DFT results

Within SevenNet-0 (machine-learned potential), Ir3Co4 [Immm, orthorhombic] (at p = 6 GPa) is found to have a V/N of 12.2 Å³ per atom.
Within revTPSS, Al3BP4 [R3m] is found to have a V/N of 18.4 Å³ per atom.
corundum-type Mg4Ta2O9 was studied in MACE-MPA-0 (machine-learned potential), where its V/N equals 11.2 Å³ per atom. Experimentally, Mg4Ta2O9 (P-3c1) has a volume of 10.82 Å³/atom (diffraction).
Within PBEsol, K3RbCdP2 [R3m, rhombohedral] is found to have a V/N of 36.2 Å³ per atom.
Be8CoIrAl2 [P-4m2, tetragonal] (at p = 1.5 GPa) was studied in PBEsol, where its V/N equals 9.0 Å³ per atom.
Within MACE-MPA-0+D3(BJ) (machine-learned potential), C10H10Br4 [P21/c] (at 6 GPa) is found to have a V/N of 10.7 Å³ per atom. In experiments on C10H10Br4 (P21/c) at ambient pressure, the volume is 12.87 Å³/atom (298 K, diffraction).
Within AM05, Zr2Pt6B [Fm-3m, cubic] is found to have a V/N of 15.3 Å³ per atom.
Within SevenNet-l3i5 (machine-learned potential), Ta3Pb [I-42m] (-1.5% biaxial strain in the (110) plane) is found to have a V/N of 19.9 Å³ per atom.
Within r2SCAN+D3(BJ), AsS2 [P63/mmc, hexagonal] (remark: doubtful: it relaxed to a cell whose proportions differ from the given one's by over 8%) is found to have a V/N of 19.2 Å³ per atom.
hafnium oxide [P42/nmc, tetragonal] was studied in r2SCAN, where its V/N equals 11.1 Å³ per atom. As measured, HfO2 (P21/c) has a volume of 11.53 Å³/atom (diffraction).
Within TM, HfZrSbP [P-6m2, hexagonal] is found to have a V/N of 20.4 Å³ per atom.
Within r2SCAN, lithium hydrogen selenide [Cc, monoclinic] is found to have a V/N of 18.1 Å³ per atom.
Within MACE-MPA-0+D3(BJ) (machine-learned potential), 4H-tin disulfide (-1% uniaxial deformation along [11-20]) is found to have a V/N of 22.1 Å³ per atom.
alpha-manganese sulfate (-1.2% isotropic strain within the (001) plane) was studied in PBEsol, where its V/N equals 11.9 Å³ per atom. In the lab, unstrained MnSO4 (Cmcm) shows a volume of 12.09 Å³/atom (diffraction).
Within PET-OMat-S (machine-learned potential), Ti2Ag5 [R-3m] (at 6 GPa) is found to have a V/N of 16.7 Å³ per atom.
Within PET-OMat-S (machine-learned potential), ZrPd4Au4 [I4/mmm, tetragonal] is found to have a V/N of 17.0 Å³ per atom.
Within r2SCAN, Hg3Zn2Se5 [Cm, monoclinic] is found to have a V/N of 26.6 Å³ per atom.
Ba2MgAgAl4 [C2/m, monoclinic] (-1.6% uniaxial deformation along [010]) was studied in PBEsol, where its V/N equals 27.2 Å³ per atom.
Within PBEsol, Sn2Pb2SSe3 [P3m1, trigonal] is found to have a V/N of 33.1 Å³ per atom.
CdSn3O4 [I4mm, tetragonal] (at p = 2 GPa) was studied in r2SCAN+D3(BJ), where its V/N equals 15.8 Å³ per atom.
Within PET-OMAD-S (machine-learned potential), cesium strontium bromide [P4/mbm, tetragonal] is found to have a V/N of 39.5 Å³ per atom.
Within PET-OMAD-S+D3(BJ) (machine-learned potential), SbNS2Cl6 [Immm] is found to have a V/N of 23.7 Å³ per atom. Experimentally, it has a volume of 26.22 Å³/atom (diffraction).
Within rev-vdW-DF2, HfSn2PtSe8 [P2/m, monoclinic] is found to have a V/N of 25.3 Å³ per atom.
Within r2SCAN, PdGa4 [Ccce] (remark: doubtful) is found to have a V/N of 18.0 Å³ per atom.
Within r2SCAN, K2SiAs2 [Ibam, orthorhombic] is found to have a V/N of 29.7 Å³ per atom.
Within PET-OMAD-S (machine-learned potential), WO3 [P21/c] is found to have a V/N of 13.7 Å³ per atom. In the lab, WO3 (P4/nmm) shows a volume of 13.83 Å³/atom (diffraction).
Ag2CdSiSe3Te [Cm] (at 1 GPa) was studied in HSE06, where its V/N equals 26.7 Å³ per atom.
SrPt2SiGe [I4mm, tetragonal] was studied in MACE-MPA-0 (machine-learned potential), where its V/N equals 19.5 Å³ per atom.
Within LDA, rock-salt gallium nitride is found to have a V/N of 9.2 Å³ per atom. In the lab, GaN (P63mc) shows a volume of 11.52 Å³/atom (diffraction).
Cs4Au2PAs [Amm2, orthorhombic] was studied in PBEsol, where its V/N equals 34.4 Å³ per atom.
Within PET-OMat-S (machine-learned potential), La4NiPdN4 [Cmmm, orthorhombic] (+1.2% isotropic strain within the (001) plane) is found to have a V/N of 17.9 Å³ per atom.
Within BLYP, Ti3Mg [Pm-3m, cubic] is found to have a V/N of 18.4 Å³ per atom.